compound	space group	case	theory	remark	result	experiment
NiClI	#160	2D slab, thickness of 3 layers	DFT-LDA	doubtful	workfunction 4.8 eV	-
Ta2W2Se7Te	#1	substitutional chlorine on the selenium site (Cl_Se) (site 6 of 7), substituted fraction x = 1/14	r²SCAN+D3(BJ)	-	ΔE_sub -0.6 eV	-
RuRh	#12	(001) slab, slab thickness = 4.6 Å	GGA-PBE	-	density of states within about 0.2 eV of the Fermi energy 1.841 states/eV per atom	-
MgZn2O3	#156	substitutional nitrogen on the oxygen site (N_O) (next to 3 Mg and 1 Zn), substituted fraction x = 1/12	GGA-PBEsol	-	net magnetic moment of the simulation cell (spin only) 1 Bohr magnetons; largest single-site spin moment (m_max) 0.470 Bohr magnetons	-
InC	P63/mmc	(0001) surface, 7.5 Å film	WC	doubtful	density of states within about 0.2 eV of the Fermi energy 0.786 states/eV per atom	-
NbS2	#194	2D slab, thickness of 5 layers	PBE+D3(BJ)	-	workfunction 6.1 eV	-
C15 LaRu2	#227	substitutional platinum on the ruthenium site (Pt_Ru), substituted fraction x = 1/16	GGA-PBE	-	ΔE_sub -1.8 eV	-
antifluorite K2PtCl6	-	(110) slab, slab thickness = 3.4 Å	PBE0@PBE	-	CBM depth below vacuum 3.8 eV	-
InAlPAs	#156	(11-20) slab, slab thickness = 10.3 Å	GGA-PBE	-	E_vac − E_VBM 5.1 eV	-
LaScO3	#167	-	GGA-PBEsol	-	ΔH_f -3.6 eV per atom	-
TiCrN2	#123	(110) slab, slab thickness = 6.2 Å	GGA-PBEsol	-	mean nearest-neighbour (NN) spacing 2.042 Å; vertical distance between the film's topmost and bottommost nuclei 4.261 Å; shortest interatomic distance 1.965 Å	-
FePd	P-6m2	(11-20) surface, 5.4 Å film	GGA-PBE	-	mean nearest-neighbour (NN) spacing 2.503 Å; vertical distance between the film's topmost and bottommost nuclei 4.167 Å; shortest interatomic distance 2.411 Å	-
Na2Li2TeSe	#160	substitutional zinc on the sodium site (Zn_Na) (next to 6 Li, 1 Se and 3 Te), 12.5% Zn doping	GGA-PBE	-	calculated widest band gap in the vicinity of the Fermi level 1.534 eV; calculated energy of the lowest unoccupied state relative to the highest occupied state 0.000 eV	-
Mg2GeSiO6	#146	-	rigid-ion Morse (force field)	-	C44 63.84 GPa; Γ-point frequency of the computational cell's topmost phonon branch 892.4 cm⁻¹; Voigt-Reuss-Hill Poisson ratio ν_VRH 0.302; polycrystalline longitudinal elastic wave velocity v_l 8.564 km/s; v_t (polycrystal) 4.559 km/s; elastic-constant Debye temperature T_D 714.0 K	-
Hf3WO8	#65	-	MACE-MPA-0 (machine-learned potential)	without LO-TO splitting	highest-frequency Γ mode without LO–TO splitting 709 cm⁻¹	-
ScInAlN3	#156	(11-20) slab, slab thickness = 7.8 Å	GGA-PBE	doubtful: it includes the strain energy of another functional's geometry	E_surf 2.1 J/m^2	-
InGaNAs	P3m1	-	GGA-PBEsol	-	volume per atom 19 Å³/atom	-
Bi5SbTe9	#8	-	DFT-LDA	-	ΔH_f -0.2 eV per atom	-
Zr3TaC4	R-3m	neutral Zr vacancy (site 2 of 2), 32-atom cell	GGA-PBE	-	density of states within about 0.4 eV of the Fermi energy 0.289 states/eV per atom	-
ordered Sn0.125Si0.375Ge0.5	#160	neutral tin vacancy (V_Sn), 32-atom cell, μ_i = μ_i(pure element)	revPBE	doubtful: it includes the strain energy of another functional's geometry	formation energy 0.5 eV	-
Tl3AsSeS2	#8	-	PW91	doubtful: it includes the strain energy of another functional's geometry	enthalpy of mixing ΔH_mix from the R3m end members Tl3AsSe3 and Tl3AsS3 3.007 meV per atom	-
B6P	#166	neutral interstitial boron (B_i), 28-atom supercell	r2SCAN meta-GGA	-	displacement d_max of the most displaced host atom 0.326 Å	-
tetragonal WSi2	#139	(001) slab, slab thickness = 7.9 Å	r2SCAN meta-GGA	-	workfunction 4.6 eV	WSi2 (I4/mmm): work function 4.7 eV (300 K)
scheelite-type ZrGeO4	-	(001) slab, slab thickness = 5.3 Å	HSE06@PBE	-	calculated direct gap E_g,dir 5.463 eV	-
Al4AsP2Sb	#38	-	GGA-PBE	-	ΔH_f -0.4 eV per atom	-
TiSnSe4	P3m1	-	HSEsol	-	calculated widest band gap in the vicinity of the Fermi level 0.672 eV; calculated energy of the lowest unoccupied state relative to the highest occupied state 0.672 eV	-
YPb3	#221	(111) slab, slab thickness = 14.1 Å	DFT-LDA	doubtful: it includes the strain energy of another functional's geometry	E_surf 0.6 J/m^2	-
ZrO2	-	film, in (010) orientation,, thickness ≈ 8 Å	HSE06@PBE	-	CBM depth below vacuum 1.3 eV	-
rock-salt ScS	-	-	GGA-PBEsol	-	ΔH_f -2.0 eV per atom	formation enthalpy -413 kJ/mol, or -2.14 eV/atom (powder, 298 K, mass-loss Knudsen effusion)
NiAg2Al3	#123	-	GGA-PBE	-	C33 108.9 GPa; C44 32.15 GPa; Voigt-Reuss-Hill Poisson ratio ν_VRH 0.373; polycrystalline longitudinal elastic wave velocity v_l 4.710 km/s; v_t (polycrystal) 2.119 km/s; elastic-constant Debye temperature T_D 287.9 K	-
Mg2ZnO3	P-3m1	N substituting for O (next to 1 Mg and 4 Zn), 16.7% N	revPBE	doubtful: the moment doesn't fit the electron count, so bands are partly filled on this k-mesh	calculated widest band gap in the vicinity of the Fermi level 1.763 eV; calculated energy of the lowest unoccupied state relative to the highest occupied state 0.000 eV	-
Fe2Co5	#12	-	EAM (force field)	-	arithmetic mean of the Voigt and Reuss shear moduli 49.33 GPa; polycrystalline Young's modulus (Hill) 134.2 GPa; Voigt-Reuss-Hill Poisson ratio ν_VRH 0.361; polycrystalline longitudinal elastic wave velocity v_l 5.133 km/s; v_t (polycrystal) 2.397 km/s; elastic-constant Debye temperature T_D 358.8 K	-